Simulation summary

When the BeGeN₂ (210) surface (space group Pna2₁) is calculated with r2SCAN+rVV10, the surface energy is 2.5 J/m².
When W3Mn3B4 (space group Amm2) is calculated with r²SCAN, the volume is 10 Å³ per atom.
When Ca₄N₂S (space group Cmcm) is calculated with HSE, the theoretical band gap is 1.9 eV.
We ran r²SCAN on GaIr₂O₆ (space group P321) and found that its density is 9.95 g/cm³, its energy above competing phases is 72 meV/atom, its cohesive energy is 4.94 eV/atom and its states at Fermi level is 0.47 per eV per atom.
When Mn₃Co₂ (space group R3̄m) is calculated with r²SCAN, the shear modulus is 79 GPa and the Young's modulus is 196 GPa.
We ran r2SCANh on CaZn2N2 (space group P-3m1) and found that its theoretical least direct gap is 1.81 eV, its density is 5.41 g/cm³ and its energy above competing phases is -101 meV/atom. Experimentally, CaZn2N2 (P-3m1) has a band gap of 1.9 eV (crystalline CaZn2N2, powder, 300 K, optical absorption).
We ran r2SCAN+rVV10 on MnN (space group F4̄3m) and found that its magnetic moment is 0.0 μB per atom.
When AgAlSnSe₄ (space group I4̄) is calculated with r2SCAN+rVV10, the density is 5.06 g/cm³, the energy above competing phases is 14 meV/atom and the cohesive energy is 3.61 eV/atom.
We ran r²SCAN on RbCoH₃ (space group P6₃/mmc) and found that its magnetic moment is 0.0 μB per atom.
We ran r2SCAN+rVV10 on ordered Mg₀.₇₅Zn₀.₂₅S (space group P4̄3m) and found that its volume is 22 Å³ per atom.
When Zr₂NiP (space group P2₁/m) is calculated with the RPA on formation and cohesion (on r2SCAN's orbitals) (remark: from hcp Zr), the formation energy by the RPA is -1.04 eV per atom.
When Th2RuSi3 (space group Imm2) is calculated with r²SCAN, the bulk modulus is 129 GPa.
When Pr4CoSn8 (space group Pmm2) is calculated with r²SCAN (remark: 4f levels left out), the theoretical band gap is 0.0 eV.
When Rb₂K(CO₃)F (space group C2) is calculated with r²SCAN, the volume is 18 Å³ per atom.
When B2 ZrCo (space group Pm-3m) (no spin) is calculated with r²SCAN, the volume is 16 Å³ per atom. In the lab, ZrCo (Pm-3m) shows a volume of 16.29 Å³/atom (diffraction).
We ran HSEsol on cubic Li3Bi (space group Fm-3m) and found that its magnetic moment is 0.0 μB per atom.
When Li₂SbS₃ (space group P1̄) is calculated with r²SCAN, the density is 2.93 g/cm³, the energy above competing phases is 55 meV/atom and the cohesive energy is 3.30 eV/atom.
We ran r2SCAN+U+rVV10 on vivianite (Fe₃(PO₄)₂·8H₂O) and found that its theoretical band gap is 3.3 eV.
When tetragonal LiMnO₂ (space group I4₁/amd) is calculated with r²SCAN, the bulk modulus is 113 GPa.
We ran r²SCAN on SrPb₂SnTe₄ (space group P4/mmm) and found that its shear modulus is 24 GPa and its Young's modulus is 60 GPa.
When γ-TiH (space group P42/mmc) is calculated with r²SCAN, the energy to give off H2 is 1.68 eV per molecule and the mass that the first step gives off as H2 is 2.06 %.
We ran r²SCAN on Ag₆AlF₁₂ (space group R3̄) and found that its volume is 14 Å³ per atom.
We ran r²SCAN on Sr₃Fe₂O₇ (space group Cmcm) and found that its bulk modulus is 138 GPa.
We ran r²SCAN on Nb₃Fe₈Al (space group P3m1) and found that its shear modulus is 97 GPa and its Young's modulus is 243 GPa.